AgPdY2 in P4/mmm, +2% (110) biaxial strain by PBEsol -> atomic volume 22 Å3/atom
PbSn2Ir3 in R32 by PBEsol -> atomic volume 20 Å3/atom
GaRu3Sc2 in Cmmm by HSE12s -> atomic volume 15 Å3/atom
SnGa2MgN4 in Pmm2 by LDA -> atomic volume 12 Å3/atom
GaBAs2 in R3m, pressure: 2.5 GPa by r2SCAN -> atomic volume 18 Å3/atom
LiBa2O3 in Immm by r2SCAN -> atomic volume 17 Å3/atom
Ti6AuPd in Pm-3 by r2SCAN+SOC -> atomic volume 16 Å3/atom
Cs2SN2 in R-3m by PET-MAD-S 1.6+D3(BJ) (machine-learned potential) -> atomic volume 29 Å3/atom
ordered Al0.5In0.5N in P-4m2, +3% uniaxial strain parallel to [100] by PBEsol -> atomic volume 13 Å3/atom
Al4FeMn3 in P4/mmm, +3% (110) biaxial strain by HSE03 (remark: doubtful: it relaxed to a cell whose proportions differ from the given one's by over 8%) -> atomic volume 15 Å3/atom
rutile WO2 in P4_2/mnm, -0.5% (100) biaxial strain by TM -> atomic volume 11 Å3/atom [lab value: unstrained WO2 (P21/c): volume 11.09 Å³/atom (diffraction)]
RhO2F6 in P-1, pressure: 8 GPa by rVV10 -> atomic volume 11 Å3/atom [lab value: RhO2F6 (P-1) at ambient pressure: volume 12.90 Å³/atom (diffraction)]
NiPtCo2Mo2 in P4/mmm by r2SCAN -> atomic volume 13 Å3/atom
AlZn3 in C2/m, +1% (010) biaxial strain by r2SCAN (remark: doubtful: the k-mesh, or the interpolation on it, may be too coarse) -> atomic volume 15 Å3/atom
alpha-GaLiO2 by r2SCAN -> atomic volume 9 Å3/atom [lab value: GaLiO2 (Pna21): volume 10.75 Å³/atom (diffraction)]
ordered Hf0.5Zr0.5Se1.5Te0.5 in P3m1, -2.25% uniaxial strain parallel to [1-100] by rVV10 -> atomic volume 27 Å3/atom
RuZr2Si2 in Immm, -0.5% uniaxial strain parallel to [001] by PET-OMat-S (machine-learned potential) -> atomic volume 17 Å3/atom
SrBiSe3 in C2/m by r2SCAN -> atomic volume 33 Å3/atom
PtCoRuV in P-1 by optPBE-vdW -> atomic volume 13 Å3/atom
MgHg3ZnTe5 in R3m, +1.2% uniaxial strain along [11-20] by PBEsol -> atomic volume 33 Å3/atom
Al6NP2As3 in P3m1 by r2SCAN -> atomic volume 20 Å3/atom
PdAu6 in P4/mmm by PBEsol -> atomic volume 18 Å3/atom
Si3C in R3m, pressure: 2.5 GPa by PBEsol -> atomic volume 14 Å3/atom
MgZn4Se3Te2 in R3m by PET-MAD-S 1.6 (machine-learned potential) -> atomic volume 26 Å3/atom